Calculated properties

| Compound | Space group | System | Theory | Remark | Result | measured |
|---|---|---|---|---|---|---|
| C14 Laves phase TiFe₂ | - | - | PET-OMat-S (machine-learned potential) | - | enthalpy of formation -0.29 eV/atom | formation enthalpy -81.6 kJ/mol (at 298 K, by solution calorimetry) |
| Ti2TaCo3 | Cm | - | DFT-r2SCAN | - | enthalpy of formation -0.05 eV/atom | - |
| ZrHfO₄ | #115 | (001) in-plane biaxial strain of -1% | PET-MAD-S 1.6 (machine-learned potential) | - | lowest q = 0 optical phonon frequency ν_opt (minus sign if imaginary) 83.98 1/cm | - |
| InAlSb₂ | #156 | - | DFT-PBEsol | doubtful: the gap is so narrow that the bands may be inverted | directionally averaged hole effective mass (harmonic mean) 0.068 m0 | - |
| kalsilite (KAlSiO4) | P63 | - | HSE06@PBE | - | computed E_g^dir 6.451 eV | - |
| In₂Sb₂S₃Te₃ | - | free-standing 2D crystal | DFT-PBE | doubtful | E_vac − E_CBM 4.52 eV | - |
| Ca₇NiPt₂O₁₂ | #155 | - | DFT-r2SCAN | - | magnetic moment 0.09 Bohr magnetons per atom | - |
| ScPb₂SbO₆ | #123 | - | optB88-vdW | - | directionally averaged hole effective mass (harmonic mean) 0.639 m0 | - |
| MnFeAlAs | P21 | - | WC | - | magnetic moment 0.78 Bohr magnetons per atom | - |
| Pb₂SSe | - | free-standing 2D crystal | AM05 | doubtful | E_vac − E_VBM 4.43 eV | - |
| BeO | F-43m | +0.8% biaxial strain in the (111) plane | Tersoff (force field) | - | volume 7.5 Å^3/atom | unstrained BeO (P63mc): volume 6.90 Å³/atom (diffraction) |
| CuAu-ordered InGaSb₂ | - | under uniaxial strain of +1.6% in the [100] direction | PET-OMat-S (machine-learned potential) | - | lowest q = 0 optical phonon frequency ν_opt (minus sign if imaginary) 40.01 1/cm | - |